DFT results

Calculations on InTaO<sub>4</sub> (Cmc2<sub>1</sub>) with MACE-MPA-0 (machine-learned potential) (remark: doubtful: it relaxed to a cell whose proportions differ from the given one's by over 8%) yield a mean atomic volume of 14 Å3/atom. In the lab, InTaO4 (P2/c) shows a volume of 11.98 Å³/atom (diffraction).
With SevenNet-0 (machine-learned potential), we obtain for spinel MgRh<sub>2</sub>O<sub>4</sub> a mean atomic volume of 12 Å3/atom. In experiments on it, the volume is 11.08 Å³/atom (diffraction).
With PBEsol, we obtain for ZrTi<sub>3</sub>N<sub>4</sub> (C2/m) a mean atomic volume of 10 Å3/atom.
Calculations on TaNb<sub>3</sub>Ru<sub>4</sub> (Cmmm) with PET-MAD-S 1.6 (machine-learned potential) yield a mean atomic volume of 16 Å3/atom.
With PBEsol, we obtain for demicheleite-(I) (BiSI) a mean atomic volume of 30 Å3/atom. When it is measured, the volume is 29.62 Å³/atom (diffraction).
Calculations on BaPbSO<sub>6</sub> (F-43m) with PBE yield a mean atomic volume of 16 Å3/atom.
With PBE, we obtain for Na<sub>6</sub>SiTe (P-6m2) a mean atomic volume of 29 Å3/atom.
Calculations on Zn<sub>8</sub>Se<sub>2</sub>TeS<sub>5</sub> (Pm) with Stillinger-Weber (force field) yield a mean atomic volume of 22 Å3/atom.
With PET-OMat-S (machine-learned potential), we obtain for Zr3CN (R-3) a mean atomic volume of 15 Å3/atom.
Calculations on GeC (P-6m2) with MACE-MPA-0+D3(BJ) (machine-learned potential) yield a mean atomic volume of 12 Å3/atom.
With PBEsol, we obtain for rocksalt NaBr (Fm-3m) a mean atomic volume of 26 Å3/atom. Experimentally, it has a volume of 26.64 Å³/atom (diffraction).
Calculations on Co<sub>4</sub>PdPtNi<sub>8</sub> (P2/m) with PBE yield a mean atomic volume of 12 Å3/atom.
Calculations on H<sub>4</sub>MnO<sub>2</sub>BrCl (Cm) with PBEsol (remark: not the ground state) yield a mean atomic volume of 14 Å3/atom.
Calculations on B1 PbS with r2SCAN yield a mean atomic volume of 27 Å3/atom. As measured, it has a volume of 25.86 Å³/atom (120 K, diffraction).
Calculations on Ta<sub>3</sub>Co<sub>8</sub>Al (C2/m) with PBEsol yield a mean atomic volume of 12 Å3/atom.
Calculations on KLaHfTiO6 (F-43m) with WC yield a mean atomic volume of 13 Å3/atom.
Calculations on VMnO3 (R32) with PET-OMat-S (machine-learned potential) yield a mean atomic volume of 11 Å3/atom.
With MACE-MPA-0 (machine-learned potential), we obtain for MnFe<sub>2</sub>Co<sub>2</sub>Ni<sub>7</sub> (P2/m) a mean atomic volume of 11 Å3/atom.
Calculations on In<sub>2</sub>AlAs<sub>3</sub> (Imm2) with PBEsol yield a mean atomic volume of 26 Å3/atom.
Calculations on alpha-SnS (Pnma) with PET-OMAD-S (machine-learned potential) yield a mean atomic volume of 23 Å3/atom. Measurements on it find a volume of 24.54 Å³/atom (diffraction).
Calculations on SiSn (Amm2) with PBEsol yield a mean atomic volume of 27 Å3/atom.
Calculations on cubic BaF<sub>2</sub> with PBE yield a mean atomic volume of 21 Å3/atom. Experiment gives it a volume of 19.86 Å³/atom (diffraction).
With PET-OMat-S (machine-learned potential), we obtain for C54-TiSi<sub>2</sub> a mean atomic volume of 14 Å3/atom. When it is measured, the volume is 14.14 Å³/atom (diffraction).
With SevenNet-0 (machine-learned potential), we obtain for Ge<sub>4</sub>SnSiN<sub>8</sub> (P1) a mean atomic volume of 12 Å3/atom.
With PET-OMAD-S (machine-learned potential), we obtain for Ag2PdSn (P3m1) a mean atomic volume of 18 Å3/atom.
Calculations on brookite TiO<sub>2</sub> (Pbca) with PBE yield a mean atomic volume of 11 Å3/atom. In experiments on it, the volume is 10.72 Å³/atom (diffraction).
With MACE-MPA-0+D3(BJ) (machine-learned potential), we obtain for MgCdZn<sub>2</sub>O<sub>4</sub> (Pm) a mean atomic volume of 13 Å3/atom.
Calculations on rock-salt LaSe (Fm-3m) with vdW-DF yield a mean atomic volume of 30 Å3/atom. Experiment gives LaSe (Fm-3m) a volume of 27.65 Å³/atom (diffraction).
With r²SCAN+D3(BJ), we obtain for H<sub>5</sub>P<sub>3</sub>O<sub>10</sub> (P-1) a mean atomic volume of 9 Å3/atom.
Calculations on Ge<sub>2</sub>SnN<sub>4</sub> (R3m) with rVV10 yield a mean atomic volume of 12 Å3/atom.
Calculations on HfSiO4 (F-43m) with SevenNet-l3i5+D3(BJ) (machine-learned potential) yield a mean atomic volume of 23 Å3/atom. Measurements on HfSiO4 (I41/amd) find a volume of 10.73 Å³/atom (diffraction).
Calculations on InGa3AlAs5 (Imm2) with PBEsol yield a mean atomic volume of 24 Å3/atom.